| Formula | Space group | Case | experimental value | Theory | Remark | Result |
|---|---|---|---|---|---|---|
| (10-10) TiCrC$_{2}$ surface | R-3m | 3.4 Å thick layer | - | GGA-PBE | doubtful | density of states within about 0.2 eV of the Fermi level 0.861 states/eV per atom |
| (010) BiSb$_{3}$SeTe$_{5}$ surface | Cm | 4.3 Å thick layer | - | GGA-PBE | - | mean distance to the nearest neighbour 2.757 Å; distance between the film's outermost nuclei 4.617 Å; shortest distance between two atoms 2.583 Å |
| phenacite-type Ge$_{3}$N$_{4}$ | - | neutral Ge vacancy (VGe), supercell size: 28 atoms | - | GGA-PBEsol | - | mean outward shift of the defect site's first shell of neighbours 0.021 Å; largest shift of a host atom 0.236 Å |
| WZ InAs | - | neutral In vacancy (VIn), 36-atom supercell at -3% equibiaxial strain parallel to (0001), In-rich growth conditions | - | PET-MAD-S 1.6 (machine-learned potential) | - | formation energy 3.7 eV |
| RuIrSi$_{4}$ | R-3m | - | - | GGA-PBEsol | - | lattice constant a 3.829 Å; lattice constant c 21.26 Å; density 7.486 g/cm³; mean distance to the nearest neighbour 2.456 Å; shortest distance between two atoms 2.451 Å |
| Ga$_{3}$As$_{2}$Sb | P3m1 | S-for-Sb substitution (SSb), 1 of 4 replaced | - | revPBE+D3(BJ) | doubtful: it includes the strain energy of another functional's geometry | substitution energy -0.7 eV |
| α-SnO | - | 2D form, 4-layer | SnO (P4/nmm): electron affinity = 3.8 eV (printed film about 4 nm thick, UPS) | GGA-PBE | - | electron affinity 3.9 eV |
| InGa$_{2}$Al$_{3}$P$_{6}$ | Cm | - | - | HSE | - | theoretical band gap 2.2 eV |
| Hf3S4Se2 | - | neutral Se vacancy in a sheet, 27-atom cell | - | HSE | - | theoretical widest gap near the Fermi level 1.876 eV; theoretical gap between filled and empty levels 0.159 eV |
| (11-20) ordered Si$_{0.5}$Sn$_{0.5}$ surface | P6$_{3}$mc | H-terminated 6.3 Å slab | - | HSE06@PBE | - | theoretical band gap 2.6 eV |
| LuScSi$_{2}$O$_{7}$ | C2 | neutral O vacancy (VO) (site 4 of 4), supercell size: 33 atoms, reference: pure elements | - | SevenNet-0 (machine-learned potential) | - | formation energy 6.7 eV |
| (110) Co$_{2}$PtAl surface | Pmmm | 6.4 Å thick layer | - | GGA-PBEsol | - | magnetic moment 0.8 μB per atom |
| NiTiCl$_{6}$ | R3 | 2D form, 1 ML | - | LDA | - | largest spin moment on one atom 1.378 μB |
| (110) zinc blende Si$_{0.5}$Ge$_{0.5}$ surface | F-43m | H-terminated 9.8 Å slab | - | GGA-PBEsol | - | surface energy relative to the bulk and H2 molecules 0.281 J/m² |
| (110) rock salt LiI surface | - | 4.3 Å thick layer | - | GGA-PBE | - | surface energy 0.1 J/m² |
| MgGeN$_{2}$ | R-3m | - | MgGeN2 (Pna21): band gap = 4.28 eV (film, optical transmittance) | rSCAN | - | theoretical widest gap near the Fermi level 2.768 eV; theoretical gap between filled and empty levels 2.768 eV |
| Li$_{3}$SbO$_{4}$ | I4/mmm | - | - | GGA-PBEsol | - | lattice constant a 4.140 Å; lattice constant c 8.575 Å; density 4.669 g/cm³; mean distance to the nearest neighbour 2.011 Å; shortest distance between two atoms 1.904 Å |
| Li3As | P6/mmm | (11-20) surface, 4.5 Å film | - | GGA-PBEsol | - | theoretical band gap 1.1 eV |
| wurtzite ZnO | P63mc | (10-10) surface, 5.6 Å film | - | GGA-PBE | doubtful: it includes the strain energy of another functional's geometry | surface energy 0.8 J/m² |
| ordered Hg$_{0.5}$Zn$_{0.5}$Se$_{0.5}$Te$_{0.5}$ | Cm | - | - | GGA-PBE | - | lattice constant a 7.573 Å; lattice constant b 4.380 Å; lattice constant c 14.70 Å; density 6.536 g/cm³; mean distance to the nearest neighbour 2.646 Å; mean distance from Se to its 4 nearest neighbours 2.609 Å |
| BiSbSe$_{3}$ | R3m | 2D form, 1 ML | - | PBEsol+D3 | - | theoretical smallest direct gap 1.139 eV |
| (10-10) La$_{2}$Pd$_{4}$CdPb surface | P-3m1 | 8.1 Å thick layer | - | GGA-PBEsol | - | mean distance to the nearest neighbour 2.764 Å; distance between the film's outermost nuclei 6.270 Å; shortest distance between two atoms 2.665 Å |
| CrCl3 | - | sheet | - | revPBE | - | largest spin moment on one atom 2.862 μB |
| ZnZrO$_{3}$ | R3c | - | - | GGA-PBEsol | - | elastic constant C33 229.6 GPa; elastic constant C44 68.95 GPa |